DFT results

According to r²SCAN, ZrRuNiIn (F-43m) has a lattice constant a of 6.381 Å.

At the HSE level, Ga4Al2N5P (R3, no. 146) shows a lattice constant a of 5.660 Å and a lattice constant c of 15.93 Å.

According to r2SCAN+D3(BJ), TaW2S4Se2 (Cm) has a lattice constant a of 12.58 Å, a lattice constant b of 3.272 Å, a lattice constant c of 9.795 Å, a density of 8.010 g/cm³, a mean distance to the nearest neighbour of 2.437 Å and a β of the conventional cell of 120.8 °.

At the r²SCAN level, In7GaGeP7 (P1) (far pair) shows a lattice constant a of 8.230 Å, a lattice constant b of 8.295 Å, a lattice constant c of 13.91 Å and a shortest distance between the two Ge atoms of 7.026 Å.

At the r²SCAN level, substitutional Bi on the Ge site in Ta2GeO6 (Cc, no. 9) (substituted fraction x = 1/4) shows a lattice constant a of 16.92 Å, a lattice constant b of 4.862 Å, a lattice constant c of 5.558 Å, a mean distance from the doped site to its 3 nearest neighbours of 2.200 Å and a change in volume per atom of 0.449 %.

At the r²SCAN level, I substituting for Se (next to 4 Hg) in Hg3Zn5S5Se3 (P3m1) (1 in 9) shows a lattice constant a of 3.984 Å, a lattice constant c of 27.16 Å, a mean distance from the doped site to its 4 nearest neighbours of 3.087 Å and a change in volume per atom of 1.545 %.

According to HSE, the Ba-Cd-Bi compound Ba2CdBi2 (Cmc21, no. 36) has a lattice constant a of 5.019 Å, a lattice constant b of 18.70 Å, a lattice constant c of 8.572 Å, a density of 6.646 g/cm³, a mean distance to the nearest neighbour of 3.218 Å and a shortest distance between two atoms of 2.996 Å.

At the r²SCAN level, magnesium pyrovanadate (Mg2V2O7) (C2/c, no. 15) shows a lattice constant a of 7.506 Å, a lattice constant b of 8.292 Å and a lattice constant c of 10.12 Å.

According to r²SCAN, substitutional Pd on the Pt site in Pt-Cu-Al compound Pt2CuAl3 (P-4m2, no. 115) (substituted fraction x = 1/8) has a lattice constant a of 4.135 Å, a lattice constant c of 5.880 Å, a mean distance from the doped site to its 8 nearest neighbours of 2.543 Å and a change in volume per atom of -0.028 %.

At the r²SCAN level, the Mg-Au compound Mg2Au (Pnma, no. 62) shows a lattice constant a of 6.011 Å, a lattice constant b of 4.470 Å and a lattice constant c of 8.441 Å. When it is measured, a = 6.114, b = 4.52, c = 8.256 Å (diffraction, on the paper's own axes).

According to r2SCAN+D3(BJ), As substituting for Te in SbTeBr (P3m1) (1 in 9) has a lattice constant a of 4.139 Å, a lattice constant c of 6.630 Å, a mean distance from the doped site to its 3 nearest neighbours of 2.713 Å and a change in volume per atom of -2.816 %.

According to r²SCAN, the Sc-Rh-Al-Sn compound Sc3RhAl3Sn2 (P-62m, no. 189) has a lattice constant a of 6.974 Å, a lattice constant c of 4.154 Å, a density of 5.277 g/cm³, a mean distance to the nearest neighbour of 2.691 Å and a shortest distance between two atoms of 2.603 Å.

According to r²SCAN, substitutional Zn on the In site (site 2 of 4) in ordered Sc0.125In0.5Ga0.375N (Cm, no. 8) (substituted fraction x = 1/8) has a lattice constant a of 12.34 Å, a lattice constant b of 3.366 Å, a lattice constant c of 11.80 Å, a mean distance from the doped site to its 4 nearest neighbours of 2.031 Å and a change in volume per atom of -1.711 %.

According to r²SCAN, MnCr2TaO8 (Cmmm) (remark: not the ground state) has a lattice constant a of 6.373 Å, a lattice constant b of 6.432 Å, a lattice constant c of 5.912 Å, a density of 6.413 g/cm³, a mean distance to the nearest neighbour of 1.922 Å and a shortest distance between two atoms of 1.911 Å.

At the r²SCAN level, In2Ga2BAs5 (I-4m2, no. 119) shows a lattice constant a of 3.970 Å, a lattice constant c of 29.08 Å, a density of 5.466 g/cm³, a mean distance to the nearest neighbour of 2.416 Å and a shortest distance between two atoms of 2.264 Å.

According to GGA-PBEsol, substitutional Zn on the Ge site in lanthanum platinum germanide (La3Pt3Ge) (P-1, no. 2) (substituted fraction x = 1/4) has a lattice constant a of 4.229 Å, a lattice constant b of 5.889 Å, a lattice constant c of 14.05 Å, a mean distance from the doped site to its 4 nearest neighbours of 2.637 Å and a change in volume per atom of -0.099 %.

According to r²SCAN, Y7Pd2S2 (Imm2) has a lattice constant a of 3.846 Å, a lattice constant b of 15.10 Å, a lattice constant c of 9.379 Å, a density of 5.484 g/cm³, a mean distance to the nearest neighbour of 2.868 Å and a shortest distance between two atoms of 2.825 Å.

At the r²SCAN level, the Ir-Pt compound IrPt (I41/amd, no. 141) shows a lattice constant a of 3.887 Å, a lattice constant c of 7.790 Å, a density of 21.86 g/cm³, a mean distance to the nearest neighbour of 2.748 Å and a shortest distance between two atoms of 2.748 Å.

According to r²SCAN, Hf5BN4 (I4/m, no. 87) has a lattice constant a of 7.261 Å and a lattice constant c of 4.567 Å.

At the r²SCAN level, Pt substituting for Ni (next to 2 Cr, 2 Fe and 8 Ni) in CrFeNi6 (P4/mmm) (1 in 24) shows a lattice constant a of 3.548 Å, a lattice constant c of 7.095 Å, a mean distance from the doped site to its 12 nearest neighbours of 2.556 Å and a change in volume per atom of 1.684 %.

According to r²SCAN, Pb4SnSe2Te3 (Fmm2, no. 42) (remark: doubtful: the k-mesh, or the interpolation on it, may be too coarse) has a lattice constant a of 6.307 Å and a lattice constant b of 6.395 Å.

At the GGA-PBEsol level, substitutional As on the S site (next to 3 Cr and 1 Ni) in chromium nickel gallium sulfide (Cr4NiGaS8) (I-4m2, no. 119) (substituted fraction x = 1/16) shows a lattice constant a of 6.870 Å, a lattice constant c of 9.712 Å, a mean distance from the doped site to its 4 nearest neighbours of 2.360 Å and a change in volume per atom of -0.255 %.

At the GGA-PBEsol level, substitutional Li on the Ag site in Tb-Ag-Cu compound TbAgCu4 (F-43m, no. 216) (substituted fraction x = 1/4) shows a lattice constant a of 7.027 Å, a mean distance from the doped site to its 16 nearest neighbours of 2.940 Å and a change in volume per atom of 0.065 %.

According to r²SCAN, dicobalt boride (Co2B) (I4/mcm, no. 140) has a lattice constant a of 4.920 Å and a lattice constant c of 4.261 Å. As measured, it has a = 5.006 Å (295 K, powder XRD).

At the r²SCAN level, hafnium molybdenum silicide (Hf2Mo3Si) (P63/mmc, no. 194) shows a lattice constant a of 5.260 Å and a lattice constant c of 8.596 Å.

According to HSE, substitutional Mn on the Ge site in monoclinic indium germanate (substituted fraction x = 1/6) has a lattice constant a of 6.574 Å, a lattice constant b of 8.863 Å, a lattice constant c of 5.002 Å, a mean distance from the doped site to its 4 nearest neighbours of 1.787 Å and a change in volume per atom of 0.057 %.

At the r²SCAN level, Fe substituting for Co (next to 2 Co, 4 Cr and 6 Hf) in HfCrCo (Amm2) (1 in 12) shows a lattice constant a of 8.199 Å, a lattice constant b of 4.937 Å, a lattice constant c of 8.216 Å, a mean distance from the doped site to its 12 nearest neighbours of 2.667 Å and a change in volume per atom of 0.045 %.

According to r²SCAN, the Ba-Hg-In compound Ba3Hg10In (C2/m, no. 12) has a lattice constant a of 16.11 Å, a lattice constant b of 10.02 Å and a lattice constant c of 5.272 Å.

According to r²SCAN, substitutional Ag on the Pd site in Fe-Pt-Pd-Cu compound FePtPdCu (I-4m2, no. 119) (substituted fraction x = 1/8) has a lattice constant a of 3.949 Å, a lattice constant c of 7.002 Å, a mean distance from the doped site to its 12 nearest neighbours of 2.711 Å and a change in volume per atom of 0.477 %.

According to r²SCAN, the Mn-Co-Al compound Mn2CoAl3 (P4/mmm, no. 123) has a lattice constant a of 2.776 Å and a lattice constant c of 9.927 Å.

According to rVV10, 6R-tantalum disulfide has a lattice constant a of 3.382 Å and a lattice constant c of 36.01 Å. Experimentally, it has a = 3.34 Å (6R).

According to r2SCAN+D3(BJ), substitutional P on the S site (site 6 of 6) in ordered Hf0.5Ti0.5S1.5Se0.5 (Cm, no. 8) (substituted fraction x = 1/18) has a lattice constant a of 13.22 Å, a lattice constant b of 3.556 Å, a lattice constant c of 12.31 Å, a mean distance from the doped site to its 3 nearest neighbours of 2.457 Å and a change in volume per atom of -1.155 %.